Calculated properties

AuBr<sub>3</sub> (gold bromide) (P-1, #2), under 4.5 GPa pressure by PBEsol+D3(BJ) -> V/N 23.6 A^3/atom; vs lab value: AuBr3 (P21/c) at ambient pressure: volume 30.66 Å³/atom (diffraction)